Simulation summary

[r²SCAN] InAs (F-43m), (100) surface, 18.3 Å slab, relaxed in the 1×1 cell, cut between atomic planes 1.53 Å apart, with In outermost on one side and As on the other (remark: the clean faces are a reconstruction, which may need heat to form; may depend on the slab's thickness): work function (on the side cut with In outermost) = 4.52 eV, work function (on the side cut with As outermost) = 4.32 eV
[GGA-PBEsol] Co (P63/mmc, #194), decohesion at a (0001) layer of bismuth atoms substituting for cobalt, Bi at the cleaved surface after relaxation, Bi areal density 4.78 nm⁻², i.e. 1 per 4 in-plane primitive cells, uncharged cell, interlayer spacing 1.98 Å at the cut: work function (of the face with Bi) = 4.03 eV
[r²SCAN] Pd2Si (P-62m), (10-10) surface, Fe2P-type structure, 16.8 Å slab, relaxed in the 1×1 cell, cut between atomic planes 1.49 Å apart, with Pd and Si outermost on one side and Pd on the other (remark: may depend on the slab's thickness; the slab may have begun to change phase, so it may depend on the thickness): work function (on the side cut with Pd and Si outermost) = 4.58 eV, work function (on the side cut with Pd outermost) = 4.60 eV
[r²SCAN] TaN(01-12) surface (P-6m2, #187), relaxed 16.3 Å WC-type slab, 1×1 surface unit cell, cut between layers 0.42 Å apart to expose nitrogen on one face and tantalum on the opposite face (remark: r2SCAN probably overstates the clean faces' magnetism): work function (on the side cut with N outermost) = 5.43 eV, work function (on the side cut with Ta outermost) = 4.20 eV
[r²SCAN] Rh (Fm-3m, #225), decohesion at a (111) layer of interstitial hydrogen atoms, H at the cleaved surface after relaxation, H areal density 5.33 nm⁻², i.e. 1 per 3 in-plane primitive cells, uncharged cell, interlayer spacing 2.19 Å at the cut (remark: r2SCAN probably overstates the clean faces' magnetism): work function (of the face with H) = 5.22 eV
[r²SCAN] Mo (Im-3m, #229), decohesion at a (100) layer of titanium atoms substituting for molybdenum, Ti at the cleaved surface after relaxation, Ti areal density 2.52 nm⁻², i.e. 1 per 4 in-plane primitive cells, uncharged cell, interlayer spacing 1.58 Å at the cut (remark: r2SCAN probably overstates the clean faces' magnetism): work function (of the face with Ti) = 3.77 eV
[r²SCAN] Cu (Fm-3m, #225), decohesion at a (111) layer of silver atoms substituting for copper, Ag at the cleaved surface after relaxation, Ag areal density 6.03 nm⁻², i.e. 1 per 3 in-plane primitive cells, uncharged cell, interlayer spacing 2.06 Å at the cut: work function (of the face with Ag) = 4.77 eV
[RPBE] Al(111) surface alloy with 25 at.% Ag in the outermost layer (remark: the added element's arrangement is assumed): work function = 3.95 eV
[r²SCAN] VSi2 (P6222), (10-11) surface, C40 structure, 16.7 Å slab, relaxed in the 1×1 cell, a corrugated cut whose sides interlock by 0.03 Å, with Si outermost on both sides (remark: r2SCAN probably overstates the clean faces' magnetism): work function = 4.73 eV; vs lab value: VSi2 (P6222): work function 3.2 eV (298 K)
[r²SCAN] GaP(111) surface (F-43m, #216), 18.9 Å thick slab with Ga- and P-terminated faces, cleaved between planes 2.36 Å apart, relaxed in a (1×1) surface cell (remark: may depend on the slab's thickness): work function (on the side cut with Ga outermost) = 4.01 eV, work function (on the side cut with P outermost) = 5.48 eV
[RPBE on rescaled PBEsol geometries] Ni (Fm-3m), (111) surface, unreconstructed (remark: not checked against measurements): work function = 4.83 eV; vs lab value: work function 5.35 eV (fcc, (111) face)
[r²SCAN] CoSi2 (Fm-3m, #225), decohesion at a (111) layer of oxygen atoms substituting for silicon, C1 fluorite type, O density 2.05 nm⁻² (1/4 planar primitive cells), cell kept neutral, split between atomic planes 1.53 Å apart, Si as the outermost layer on each side, O ending up on the relaxed post-cleavage surface (remark: r2SCAN probably overstates the clean faces' magnetism): work function (of the face with O) = 4.95 eV
[r²SCAN] Ru (P63/mmc, #194), decohesion at a (0001) layer of chromium atoms substituting for ruthenium, Cr at the cleaved surface after relaxation, Cr areal density 3.95 nm⁻², i.e. 1 per 4 in-plane primitive cells, uncharged cell, interlayer spacing 2.13 Å at the cut (remark: r2SCAN probably overstates the clean faces' magnetism): work function (of the face with Cr) = 4.82 eV
[r2SCAN+rVV10 on rescaled PBEsol geometries] TiN(153) surface (Fm-3m, #225), bulk-terminated steps on Ti-terminated (111) terraces, second most stable edge termination in PBEsol at chemical potentials midway between the elemental limits, lowest-coordinated atom Ti (CN = 2), stoichiometric (remark: not checked against measurements; run without spin, though a magnetic state lies lower): work function = 3.46 eV; vs lab value: TiN (Fm-3m): work function 3.74 eV
[r2SCAN+rVV10] pseudomorphic ruthenium monolayer on platinum (111) (remark: the slab's magnetism may be an artefact; the added element's arrangement is assumed): work function = 5.28 eV
[r²SCAN] Cu3Pt(111) surface (Pm-3m, #221), Cu₃Au-type (L1₂) slab, 17.0 Å thick, 1×1 lateral cell, relaxed, interlayer spacing at the cut 2.13 Å, Cu and Pt both in the top layer on each side: work function = 5.00 eV